Within HSE06@PBE, a (11-20)-oriented CsSbF6 surface (R-3) (3.8 Å thick film) is found to have an ionisation energy of 11.15 eV. Ga2Al2AsSb3 (R3m) was studied in PET-OMat-S (machine-learned potential), where its V/N equals 28.4 Å3/atom. Within DFT (PBEsol), TaVC2 (P4/mmm) is found to have an electronic density of states near the Fermi level (within about 0.2 eV) of 0.496 states/eV per atom and an average v_F of 5.258 10⁵ m/s. Within HSE06 hybrid DFT, the (001) facet of rutile (TiO2) (14.6 Å thick film) is found to have a calculated direct gap E_g,dir of 3.885 eV. In experiments on bulk TiO2 (rutile, P42/mnm), the smallest direct gap is 3.2 eV. A 2D form of PbAs2Se2Te2 (R-3m) (1 monolayer) was studied in rVV10, where its ionisation energy equals 5.20 eV. Within DFT (PBEsol), ordered Y3Ta0.5Nb0.5O7 (C2/m) (remark: doubtful) is found to have an average electron effective mass of 2.64 m0. Within TPSS, calcite-type InBO3 is found to have a calculated largest energy gap near the Fermi level of 3.066 eV and a calculated occupied-unoccupied gap of 3.066 eV. Measurements on it find a band gap of 5.4 eV (powder). Within DFT (PBEsol), Zn substituting for Ni in CaNi2Si (P63/mmc) (1 in 16) (remark: doubtful) is found to have a substitution energy of 0.45 eV. The (110) facet of EuS (europium sulfide) (Fm-3m) (12.1 Å thick film) was studied in r2SCAN meta-GGA (remark: doubtful: it includes the strain energy of another functional's geometry), where its γ_surf equals 1.02 J/m^2. Bi_Ni in NiS (nickel sulfide) (R-3m) (1/14 substitution) was studied in PW91 (remark: doubtful: it includes the strain energy of another functional's geometry), where its substitution energy equals 0.85 eV. A 2D form of Bi3SbTe6 (Cm) (1 monolayer) was studied in PBE+D4, where its average electron effective mass equals 0.10 m0. ordered PtGe0.5Si0.5 (Pmn21) was studied in DFT (PBEsol), where its ΔH_f equals -0.62 eV/atom. MgCd2Zn3O6 (magnesium cadmium zinc oxide) (Cm) was studied in DFT (PBE), where its average electron effective mass equals 0.13 m0. a (11-20)-oriented Ga2NAs surface (R3m) (7.2 Å thick film) was studied in DFT (PBE) (remark: doubtful: it includes the strain energy of another functional's geometry), where its γ_surf equals 0.10 J/m^2. Within r2SCAN meta-GGA, Bi substituting for Sn in SnSi3 (C2/m) (1 in 8) (remark: doubtful: it includes the strain energy of another functional's geometry) is found to have a substitution energy of 0.87 eV. A 2D form of SnBiSbTe4 (R3m) (2-layer) was studied in rev-vdW-DF2, where its cleavage energy E_cl equals 0.38 J/m^2.